According to Stillinger-Weber (force field), monoclinic ordered Cd0.25Hg0.25Zn0.5Te (space group Cm) (ε_biax = +0.5% in the (001) plane) has a volume of 31.1 Å³ per atom.
At the HSE level, cubic Mg2RuH6 (space group Fm-3m) (uniaxial [111] strain of +2%) shows a volume of 8.0 Å³ per atom.
According to HSE, triclinic ordered MgSn0.75Ge0.25As2 (space group P1) (uniaxial [001] strain of -1%) has a volume of 26.7 Å³ per atom.
At the MACE-MPA-0 (machine-learned potential) level, RhCo2Pt2 (space group C2/m) shows a volume of 13.8 Å³ per atom.
At the rVV10 level, monoclinic C28H20N2O2S2 (space group P21/c) (at p = 2 GPa) shows a volume of 8.9 Å³ per atom. Measurements on C28H20N2O2S2 (P21/c) at ambient pressure find a volume of 10.08 Å³/atom (123 K, diffraction).
According to CHGNet 0.3.0+D3(BJ) (machine-learned potential), monoclinic C34H22S4 (space group C2/m) (at p = 1 GPa) (remark: doubtful: it relaxed to a cell whose proportions differ from the given one's by over 8%) has a volume of 9.6 Å³ per atom. Experimentally, C34H22S4 (C2/m) at ambient pressure has a volume of 11.16 Å³/atom (150 K, diffraction).
According to GGA-PBEsol, Mg3Cd2ZnS6 (space group P-4m2) has a volume of 22.6 Å³ per atom.
At the HSE level, B2 NiTi (space group Pm-3m) (at p = 8 GPa) shows a volume of 12.7 Å³ per atom. Experiment gives NiTi (P21/m) at ambient pressure a volume of 13.70 Å³/atom (diffraction).